{"compound": "tetragonal La₂Ag₃GaAl₄", "space_group": "P-4m2", "method": "r²SCAN", "electronic density of states near the Fermi level (within about 0.4 eV) [states/eV per atom]": 0.448}
{"compound": "orthorhombic Cu₂SiS₃", "space_group": "Cmc2₁", "method": "HSE06", "calculated max. energy gap near E_F [eV]": 2.386, "calculated occupied-unoccupied gap [eV]": 2.386, "observed": "Cu2SiS3 (Cc): band gap 2.56 eV (powder)"}
{"compound": "(101) tetragonal ordered Hf₀.₅Ti₁.₅Mn surface", "space_group": "P4/mmm", "system": "5.7 Å thick", "method": "PBEsol", "remark": "doubtful", "workfunction [eV]": 3.92}
{"compound": "FePd7", "space_group": "Fm-3m", "system": "Ni substituting for Fe, 1 in 4", "method": "PBEsol+DMFT", "largest screened d-shell local moment in the paramagnetic phase [μ_B]": 3.106, "highest instantaneous on-site magnetic moment of the d electrons [μ_B]": 3.192}
{"compound": "monoclinic ordered Hf₀.₂₅Ti₀.₇₅TaCr", "space_group": "P2/m", "method": "PBEsol", "electronic density of states near the Fermi level (within about 0.4 eV) [states/eV per atom]": 0.964, "Voigt–Reuss–Hill shear modulus [GPa]": 62.69, "Hill Young's modulus E_H [GPa]": 169.5, "highest phonon frequency at q = 0 for the cell used in the calculation [cm^-1]": 382.3, "alloy formation enthalpy from the Imma parent compounds TiTaCr and HfTaCr [meV per atom]": 5.571, "VRH Poisson's ratio": 0.352}
{"compound": "orthorhombic Sr₅Cu₃", "space_group": "Fmmm", "system": "Zn-on-Cu substitution (8-fold site), 1 of 12 replaced", "method": "WC", "remark": "doubtful: it includes the strain energy of another functional's geometry", "substitution energy E_sub [eV]": -0.45}
{"compound": "monoclinic Ru₃Pt₂Ni", "space_group": "Cm", "method": "PBEsol", "electronic density of states near the Fermi level (within about 0.2 eV) [states/eV per atom]": 1.204, "Voigt–Reuss–Hill shear modulus [GPa]": 123.1, "Hill Young's modulus E_H [GPa]": 325.0, "VRH Poisson's ratio": 0.320, "longitudinal sound velocity v_l (polycrystalline) [km s⁻¹]": 5.495, "speed of sound (shear waves, polycrystal) [km s⁻¹]": 2.825}
{"compound": "L12 Pt₃Ag", "method": "HSEsol", "calculated electronic band gap [eV]": 0.00}
{"compound": "Hf4ZrS5Se5", "space_group": "Cm", "system": "Bi substituting for Se (site 5 of 5), 1 in 10", "method": "HSE06+D3(BJ)", "substitution energy E_sub [eV]": 3.02}
{"compound": "Bi12SnO20", "space_group": "I23", "method": "PBEsol", "ΔE_f [eV/atom]": -1.28}
{"compound": "(010) orthorhombic TaVWSi₆ surface", "space_group": "Fmm2", "system": "4.0 Å thick", "method": "PBEsol", "electronic density of states near the Fermi level (within about 0.2 eV) [states/eV per atom]": 1.051}
{"compound": "(101) tetragonal Ti₄IrRh surface", "space_group": "P4/mmm", "system": "5.8 Å thick", "method": "HSEsol+SOC", "remark": "doubtful: it includes the strain energy of another functional's geometry", "specific surface energy [J m⁻²]": 2.77}
{"compound": "(110) monoclinic AgMnBr₃ surface", "space_group": "C2/m", "system": "11.5 Å thick", "method": "SOGGA", "magnetic moment [Bohr magnetons per atom]": 1.00}
{"compound": "tetragonal SrTiO₃", "space_group": "I4/mcm", "method": "PBEsol+SOC", "calculated max. energy gap near E_F [eV]": 1.930, "calculated occupied-unoccupied gap [eV]": 1.930, "observed": "band gap 3.22 eV (perovskite, single crystal, 8 K, photoluminescence)"}
{"compound": "(100) tetragonal HfPdCuSi₂ surface", "space_group": "I-4m2", "system": "7.5 Å thick", "method": "LDA", "workfunction [eV]": 4.56}
{"compound": "Cu2GeS3", "space_group": "Fdd2", "method": "HSE06", "calculated E_g^dir [eV]": 1.124, "observed": "Cu2GeS3 (Cc): band gap 1.65 eV (powder, 295 K, quantum-efficiency edge)"}
{"compound": "SrGaTaO5", "space_group": "C2/c", "method": "PBEsol", "hole eff. mass (directional harmonic avg.) [m0]": 2.490, "Voigt–Reuss–Hill shear modulus [GPa]": 49.63, "Hill Young's modulus E_H [GPa]": 129.8, "VRH Poisson's ratio": 0.307, "longitudinal sound velocity v_l (polycrystalline) [km s⁻¹]": 5.282}
{"compound": "tetragonal ZrSe₂", "space_group": "P4/nmm", "method": "PBEsol", "electronic density of states near the Fermi level (within about 0.4 eV) [states/eV per atom]": 0.194}
{"compound": "(11-20) trigonal CsPdO₆I surface", "space_group": "P312", "system": "7.7 Å thick", "method": "PBEsol", "ionization energy [eV]": 5.85}
{"compound": "tetragonal Y₂CoPdC", "space_group": "P4/mmm", "method": "TASK", "electronic density of states near the Fermi level (within about 0.4 eV) [states/eV per atom]": 0.416}
{"compound": "(110) cubic MgPtIn surface", "space_group": "F-43m", "system": "11.1 Å thick", "method": "mBEEF", "electronic density of states near the Fermi level (within about 0.2 eV) [states/eV per atom]": 0.474}
{"compound": "tetragonal Nb₃B₂", "space_group": "P4/mbm", "system": "Lu-on-Nb substitution (6-fold site), 16.7% Lu doping", "method": "v2-sregTM", "electronic density of states near the Fermi level (within about 0.4 eV) [states/eV per atom]": 0.496}
{"compound": "orthorhombic Ni₄Cu₃Al", "space_group": "Pmm2", "system": "Sn-on-Al substitution, 1 of 4 replaced", "method": "SOGGA", "electronic density of states near the Fermi level (within about 0.4 eV) [states/eV per atom]": 0.836}
{"compound": "rhombohedral Sc₄Rh₂AuCu", "space_group": "R-3m", "method": "r²SCAN", "ΔE_f [eV/atom]": -0.80}
{"compound": "(100) tetragonal KLiS surface", "space_group": "P4/nmm", "system": "8.5 Å thick", "method": "HSE06", "EA [eV]": 1.31}
{"compound": "(110) tetragonal ordered HgSe₀.₅Te₀.₅ surface", "space_group": "I-42d", "system": "9.0 Å thick", "method": "WC", "EA [eV]": 4.31}
{"compound": "monoclinic ordered MoS₀.₅Se₀.₅Te", "space_group": "C2/m", "system": "sheet, 2-layer slab", "method": "GW (G₀W₀@r2SCAN)", "calculated E_g^dir [eV]": 1.854}
{"compound": "triclinic Sc₂Zr₃Co₂", "space_group": "P-1", "method": "r²SCAN", "volume [Å^3/atom]": 19.6}
{"compound": "Cr₂PdTe₆", "system": "sheet", "method": "r2SCAN+rVV10", "remark": "doubtful: the moment doesn't fit the electron count, so bands are partly filled on this k-mesh", "calculated occupied-unoccupied gap [eV]": 0.000}
{"compound": "rhombohedral Li₃TaSSe₃", "space_group": "R3m", "system": "neutral S monovacancy, 32-atom host supercell", "method": "r²SCAN", "mean radial shift ⟨Δr⟩ of the defect's first neighbours (negative if inward) [Å]": -0.041, "largest atomic shift in the host crystal [Å]": 0.272}
{"compound": "(10-10) hexagonal Zr₃Ni₄Si₂ surface", "space_group": "P-62m", "system": "16.3 Å thick", "method": "PBEsol", "workfunction [eV]": 3.85}
{"compound": "tetragonal Sc₅RuAu₄", "space_group": "P4/mmm", "method": "SevenNet-l3i5 (machine-learned potential)", "ΔE_f [eV/atom]": -0.80}